{"compound": "Ba4SrO5", "space_group": "No. 87", "method": "r²SCAN+D4", "cell volume per atom [Å3/atom]": 20.3}
{"compound": "C3GeSi6", "space_group": "No. 160", "method": "GFN1-xTB (tight binding)", "cell volume per atom [Å3/atom]": 15.5}
{"compound": "NaLiH4O2BrI", "space_group": "No. 6", "system": "under an applied pressure of 4 GPa", "method": "DFT (r2SCAN)", "cell volume per atom [Å3/atom]": 13.7}
{"compound": "TiTaNb2Ge2", "space_group": "No. 99", "method": "DFT (r2SCAN)", "cell volume per atom [Å3/atom]": 17.0}
{"compound": "Pt", "system": "(110)-plane biaxial strain: +0.5%", "method": "EAM (force field)", "cell volume per atom [Å3/atom]": 15.1, "lab value": "unstrained Pt (Fm-3m): volume 15.09 Å³/atom (diffraction)"}
{"compound": "Hf2InN", "space_group": "P63/mmc", "system": "+3% biaxial strain in the (11-20) plane", "method": "DFT (r2SCAN)", "cell volume per atom [Å3/atom]": 17.5}
{"compound": "Li3CaRu2Ga6", "space_group": "R3m", "method": "DFT (r2SCAN)", "cell volume per atom [Å3/atom]": 16.8}
{"compound": "MoRu2", "space_group": "No. 194", "method": "DFT (PBEsol)", "cell volume per atom [Å3/atom]": 14.0}
{"compound": "Ba2LaZrO6", "space_group": "No. 12", "system": "uniaxial strain ε = -0.8% along [010]", "method": "DFT (PBEsol)", "cell volume per atom [Å3/atom]": 16.3}
{"compound": "Au2ZnGeS4", "space_group": "No. 121", "method": "SG4", "cell volume per atom [Å3/atom]": 20.6}
{"compound": "rock-salt ScS", "space_group": "Fm-3m", "method": "rev-vdW-DF2", "cell volume per atom [Å3/atom]": 17.5, "lab value": "volume 17.23 Å³/atom (diffraction)"}
{"compound": "ZrNi2In3", "space_group": "No. 191", "method": "DFT (LDA)", "cell volume per atom [Å3/atom]": 17.4}
{"compound": "CaIrPtO6", "space_group": "No. 149", "method": "hybrid DFT (HSE06)", "cell volume per atom [Å3/atom]": 12.9}
{"compound": "VF5", "space_group": "No. 9", "system": "under an applied pressure of 1 GPa", "method": "r²SCAN+D3(BJ)", "remark": "doubtful: two programs disagree under rVV10", "cell volume per atom [Å3/atom]": 13.0, "lab value": "VF5 (Pnma) at ambient pressure: volume 14.16 Å³/atom (diffraction)"}
{"compound": "Sc2ZrPd3", "space_group": "P4/mmm", "method": "DFT (LDA)", "cell volume per atom [Å3/atom]": 17.1}
{"compound": "NbN", "space_group": "No. 221", "method": "SevenNet-0 (machine-learned potential)", "cell volume per atom [Å3/atom]": 12.9, "lab value": "NbN (Fm-3m): volume 10.57 Å³/atom (diffraction)"}
{"compound": "PdNi2Al", "space_group": "No. 123", "system": "uniaxial strain ε = -1% along [001]", "method": "DFT (PBEsol)", "cell volume per atom [Å3/atom]": 12.0}
{"compound": "In3AuSb4", "space_group": "No. 121", "method": "DFT (r2SCAN)", "cell volume per atom [Å3/atom]": 33.7}
{"compound": "wolframite-type NiMoO4", "system": "uniaxial strain ε = -1.2% along [100]", "method": "hybrid DFT (HSE06)", "remark": "not the ground state", "cell volume per atom [Å3/atom]": 10.5}
{"compound": "PdGa2F6", "space_group": "No. 225", "method": "DFT (LDA)", "cell volume per atom [Å3/atom]": 13.4}
{"compound": "CdMg4S2Te3", "space_group": "Cm", "method": "DFT (r2SCAN)", "cell volume per atom [Å3/atom]": 29.3}
{"compound": "In6As5N", "space_group": "No. 157", "system": "(10-10)-plane biaxial strain: +1%", "method": "GFN1-xTB (tight binding)", "cell volume per atom [Å3/atom]": 25.8}
{"compound": "In2TeSe", "space_group": "No. 1", "method": "r²SCAN+D3(BJ)", "cell volume per atom [Å3/atom]": 30.0}
{"compound": "Ba2Zn2Sb2O", "space_group": "No. 194", "method": "PET-OMAD-S (machine-learned potential)", "cell volume per atom [Å3/atom]": 25.7}